Computed values

Co2CrSi (space group Fm-3m), neutral Cr-on-Co antisite, 32-atom cell by LDA (remark: doubtful) → mean outward shift of the defect site's first shell of neighbours -0.010 Å, largest shift of a host atom 0.058 Å
monoclinic ScSbSTe2 (space group Cm, no. 8), sheet, 2 layers by LDA (remark: doubtful) → work function 5.01 eV
β-MoSi2 (0001) surface, 10.9 Å film by PBEsol → mean distance to the nearest neighbour 2.494 Å, distance between the film's outermost nuclei 8.829 Å, shortest distance between two atoms 2.438 Å
SnSb2S2Te2, sheet, under -0.5% of biaxial strain in its plane by r2SCAN (remark: doubtful) → electron affinity 3.95 eV
tetragonal RuCoSi2 (space group P4/mmm, no. 123) by PBEsol → energy of formation -0.58 eV/atom
trigonal ZrSe2 (space group P-3m1, no. 164), Sb substituting for Se, under +0.75% of biaxial strain in the (0001) plane, 1 in 18 by SevenNet-0+D3(BJ) (machine-learned potential) → substitution energy 1.88 eV
orthorhombic Hf3TiO8 (space group Immm, no. 71) by PBEsol → volume 11.8 Å³/atom
cubic Si3Ge5 (space group P-43m, no. 215) by PBEsol → shear modulus (Hill average) 54.11 GPa, Young's modulus (Hill average) 132.0 GPa, Poisson's ratio (Hill average) 0.219, Vickers hardness (empirical estimate) 8.171 GPa, longitudinal speed of sound in a polycrystal 5.946 km/s, transverse speed of sound in a polycrystal 3.565 km/s
rhombohedral RuIr (space group R-3m, no. 166), In substituting for Ir, 1 in 16 by MACE-MPA-0 (machine-learned potential) → substitution energy 0.97 eV
rhombohedral ScInN2 (11-20) surface (space group R-3m, no. 166), 6.5 Å film by PBEsol → ionization energy 4.31 eV
BaMn2Sb2 (space group I4/mmm), neutral Sb vacancy, 25-atom cell by PBEsol (remark: doubtful: the moment doesn't fit the electron count, so bands are partly filled on this k-mesh) → net spin moment of the cell 0.852 μB, largest spin moment on one atom 3.556 μB
monoclinic In4Ga4S3Se5 (space group Pm, no. 6) by PET-OMAD-S+D3(BJ) (machine-learned potential) → energy of formation -0.52 eV/atom
InGaB2Sb4 (space group Cm) by PET-MAD-S 1.6 (machine-learned potential) → shear modulus (Hill average) 36.82 GPa, Young's modulus (Hill average) 92.28 GPa, highest zone-centre vibration of the computed cell 527.6 cm⁻¹, Poisson's ratio (Hill average) 0.253, Vickers hardness (empirical estimate) 5.560 GPa, longitudinal speed of sound in a polycrystal 4.344 km/s
tetragonal WGeSi (space group I4mm, no. 107), Sb substituting for Si, 1 in 9 by PBE → density of states within about 0.4 eV of the Fermi level 0.228 states/eV per atom
hexagonal MoP (10-10) surface (space group P6_3/mmc, no. 194), 5.5 Å film by PET-MAD-S 1.6 (machine-learned potential) → surface energy 1.59 J/m2
PbSb2O6-type CaSb2O6 (space group P-31m, no. 162) by HSE06@PBE → calculated smallest direct gap 4.914 eV
Cd, (001) film, about 11 Å thick, with Mn for the outermost Cd by PBE → density of states within about 0.2 eV of the Fermi level 0.799 states/eV per atom, spin polarisation near the Fermi level -65.74 %, largest spin moment on one atom 3.868 μB
orthorhombic CsRbSiBrI5 (space group Imm2, no. 44) by HSE06@PBE → calculated smallest direct gap 0.869 eV
hexagonal SnC (space group P6_3mc, no. 186), neutral interstitial Li, 48-atom cell, Sn-rich by PBEsol (remark: doubtful) → defect formation energy 0.90 eV
monoclinic Pt2SSe2Te (space group Cm, no. 8) by r2SCAN → density of states within about 0.4 eV of the Fermi level 0.230 states/eV per atom
EuGe2-type SrGe2 by PBE → volume 26.0 Å³/atom; vs expt.: volume = 25.11 Å³/atom (diffraction)
BaSrBiCl (space group P4/mmm), (110) surface, 13.2 Å film by r2SCAN → ionization energy 3.35 eV
cubic C (111) surface (space group Fd-3m, no. 227), 4.1 Å film, hydrogen-capped by PBE → surface energy relative to the bulk and H2 molecules -1.046 J/m²
InAlAsSb (space group R3m) by PET-MAD-S 1.6 (machine-learned potential) → volume 28.6 Å³/atom
FeSi-type RhGe (001) surface, 7.3 Å film by r2SCAN → density of states within about 0.2 eV of the Fermi level 0.562 states/eV per atom
orthorhombic TaW2 (space group Fmmm, no. 69), neutral interstitial H, 36-atom cell by r2SCAN → largest shift of a host atom 0.056 Å
half-Heusler TaFeSb (space group F-43m), (110) surface, 8.3 Å film by r2SCAN → work function 4.19 eV
baddeleyite-type NbNO (space group P21/c), (010) surface, 7.5 Å film by HSE06@PBE → electron affinity 1.90 eV
AgCuS (space group Cmcm), Ni substituting for Cu, 1 in 8 by PBE → substitution energy 0.16 eV
half-Heusler ScPtSb (space group F-43m), Fe substituting for Pt, 1 in 8 by MACE-MPA-0 (machine-learned potential) → substitution energy 2.54 eV
zinc-blende SiGe by PBE → energy of formation 0.03 eV/atom
orthorhombic W2SeTe3 (space group Pmm2, no. 25) by rev-vdW-DF2 → calculated band gap 0.70 eV